Co3NiSi4 (space group R3) by PBE => lattice constant a 6.278 Å, lattice parameter c 7.728 Å, crystal density 6.569 g/cm3, average nearest-neighbor distance ⟨dNN⟩ 2.325 Å
IrNiSi2 (space group Pmm2), +1% biaxial strain in the (001) plane by PBEsol => lattice constant a 2.935 Å, cell parameter along the b axis 3.505 Å, lattice parameter c 4.896 Å, crystal density 10.12 g/cm3, average nearest-neighbor distance ⟨dNN⟩ 2.359 Å, minimum first-shell distance around Ni 2.297 Å
Hf2ZrTiO8 (space group Pm), uniaxial strain ε = +1.6% along [010] by PBEsol => lattice constant a 5.320 Å, cell parameter along the b axis 3.447 Å, lattice parameter c 7.509 Å, crystal density 7.766 g/cm3, average nearest-neighbor distance ⟨dNN⟩ 2.017 Å, minimum first-shell distance around Ti 1.930 Å
Hf2AgCd (space group P4mm), -1.5% equibiaxial strain in (001) by PBE => lattice constant a 3.151 Å, lattice parameter c 8.332 Å, crystal density 11.58 g/cm3, average nearest-neighbor distance ⟨dNN⟩ 2.995 Å, minimum first-shell distance around Ag 2.951 Å, maximum distance from Ag to its first-shell neighbors 3.151 Å
In4GaAs2Sb3 (space group Cm), +1.5% equibiaxial strain in (100) by PBEsol => lattice constant a 14.66 Å, cell parameter along the b axis 4.511 Å, lattice parameter c 11.02 Å, crystal density 5.537 g/cm3, average nearest-neighbor distance ⟨dNN⟩ 2.641 Å, minimum first-shell distance around Sb 2.677 Å
LiAgTa2O6 (space group R3), -0.5% biaxial strain in the (0001) plane by PBEsol => lattice constant a 5.317 Å, lattice parameter c 13.91 Å, crystal density 8.376 g/cm3, average nearest-neighbor distance ⟨dNN⟩ 1.994 Å, minimum first-shell distance around Ta 1.937 Å, maximum distance from Ta to its first-shell neighbors 2.050 Å
SnSSe (space group P63mc) by PBE+D3(BJ) => lattice constant a 3.750 Å, lattice parameter c 11.92 Å, crystal density 5.255 g/cm3, average nearest-neighbor distance ⟨dNN⟩ 2.643 Å, minimum first-shell distance around S 2.616 Å, maximum distance from S to its first-shell neighbors 2.616 Å
InAlGa2S6 (space group Cm), uniaxial strain ε = +1.5% along [010] by PBEsol => lattice constant a 15.53 Å, cell parameter along the b axis 3.733 Å, lattice parameter c 7.076 Å, crystal density 3.920 g/cm3, average nearest-neighbor distance ⟨dNN⟩ 2.322 Å, minimum first-shell distance around Al 2.387 Å
ordered Zr0.5Ti0.5Si (space group Pmn21) by PBE => lattice constant a 3.727 Å, cell parameter along the b axis 6.772 Å, lattice parameter c 5.183 Å, crystal density 4.957 g/cm3, average nearest-neighbor distance ⟨dNN⟩ 2.545 Å, minimum first-shell distance around Si 2.442 Å
In2Ga2SeTe3 (space group Fmm2), +2.4% equibiaxial strain in (001) by PBE => lattice constant a 6.875 Å, cell parameter along the b axis 12.25 Å, lattice parameter c 11.89 Å, crystal density 5.511 g/cm3, average nearest-neighbor distance ⟨dNN⟩ 2.797 Å, minimum first-shell distance around Ga 2.472 Å
KTlAl2F8 (space group Cmmm), +1% biaxial strain in the (001) plane by PBEsol => lattice constant a 7.250 Å, cell parameter along the b axis 7.250 Å, lattice parameter c 6.228 Å, crystal density 4.559 g/cm3, average nearest-neighbor distance ⟨dNN⟩ 1.984 Å, minimum first-shell distance around K 2.891 Å
ordered Ge0.25Si0.75O2 (space group P2/m), uniaxial strain ε = +3% along [100] by PBEsol => lattice constant a 4.375 Å, cell parameter along the b axis 2.720 Å, lattice parameter c 8.417 Å, crystal density 4.723 g/cm3, average nearest-neighbor distance ⟨dNN⟩ 1.793 Å, minimum first-shell distance around Si 1.772 Å
ordered NiGe0.625Si0.375 (space group Pm) by PBE => lattice constant a 5.345 Å, cell parameter along the b axis 3.419 Å, lattice parameter c 11.52 Å, crystal density 7.233 g/cm3, average nearest-neighbor distance ⟨dNN⟩ 2.328 Å, β (conventional cell) 90.00 deg
zinc silicon nitride (space group P3m1), 1.5 GPa by PBE => lattice constant a 3.067 Å, lattice parameter c 5.252 Å, crystal density 4.716 g/cm3, average nearest-neighbor distance ⟨dNN⟩ 1.791 Å, minimum first-shell distance around Zn 1.952 Å, maximum distance from Zn to its first-shell neighbors 2.106 Å
tetragonal zirconium(IV) oxide, uniaxial strain ε = +2% along [001] by PBEsol => lattice constant a 3.578 Å, lattice parameter c 5.282 Å, crystal density 6.054 g/cm3, average nearest-neighbor distance ⟨dNN⟩ 2.066 Å, minimum first-shell distance around Zr 2.066 Å, maximum distance from Zr to its first-shell neighbors 2.066 Å; vs experimental value: unstrained ZrO2 (P42/nmc): a = 3.599, c = 5.159 Å (powder X-ray diffraction); unstrained ZrO2 (tetragonal, P42/nmc): density = 6.1 g/cm³ (high-temperature form)
MoSTe (space group R3m), +1.5% equibiaxial strain in (0001) by PBE+D3(BJ) => lattice constant a 3.372 Å, lattice parameter c 18.91 Å, crystal density 6.837 g/cm3, average nearest-neighbor distance ⟨dNN⟩ 2.524 Å, minimum first-shell distance around Mo 2.430 Å, maximum distance from Mo to its first-shell neighbors 2.713 Å
WHf2SiO8 (space group P3m1), at 8 GPa by PBEsol => lattice constant a 5.639 Å, lattice parameter c 10.25 Å, crystal density 4.100 g/cm3, average nearest-neighbor distance ⟨dNN⟩ 1.741 Å, minimum first-shell distance around W 1.817 Å, maximum distance from W to its first-shell neighbors 1.837 Å
FeTeSe (space group Pmn21) by PBEsol => lattice constant a 3.703 Å, cell parameter along the b axis 5.928 Å, lattice parameter c 4.951 Å, crystal density 8.019 g/cm3, average nearest-neighbor distance ⟨dNN⟩ 2.395 Å
SnGeSb4Te8 (space group P1) by PBE => lattice constant a 6.255 Å, cell parameter along the b axis 7.502 Å, lattice parameter c 11.77 Å, crystal density 5.764 g/cm3, average nearest-neighbor distance ⟨dNN⟩ 2.867 Å
AgAl3 (space group C2/m) by PBEsol => lattice constant a 18.52 Å, cell parameter along the b axis 2.921 Å, lattice parameter c 4.840 Å, crystal density 4.822 g/cm3, average nearest-neighbor distance ⟨dNN⟩ 2.750 Å, β (conventional cell) 96.66 deg
titanium nitride bromide, sheet by PBE => lattice constant a 3.378 Å, cell parameter along the b axis 3.954 Å, average nearest-neighbor distance ⟨dNN⟩ 2.216 Å, thickness t measured between outermost atomic centres 5.508 Å
VMoCo2Si2 (space group Pmn21), +0.75% equibiaxial strain in (001) by PBEsol => lattice constant a 3.555 Å, cell parameter along the b axis 6.020 Å, lattice parameter c 6.782 Å, crystal density 7.344 g/cm3, average nearest-neighbor distance ⟨dNN⟩ 2.325 Å, minimum first-shell distance around V 2.524 Å
WMoSe2Te2 (space group P-6m2), +1.2% biaxial strain in the (0001) plane by rev-vdW-DF2 => lattice constant a 3.459 Å, lattice parameter c 13.47 Å, crystal density 8.245 g/cm3, average nearest-neighbor distance ⟨dNN⟩ 2.650 Å, minimum first-shell distance around W 2.725 Å, maximum distance from W to its first-shell neighbors 2.725 Å
La2FeScO6 (space group P4/mmm) by PBEsol => lattice constant a 3.934 Å, lattice parameter c 7.736 Å, crystal density 6.583 g/cm3, average nearest-neighbor distance ⟨dNN⟩ 2.077 Å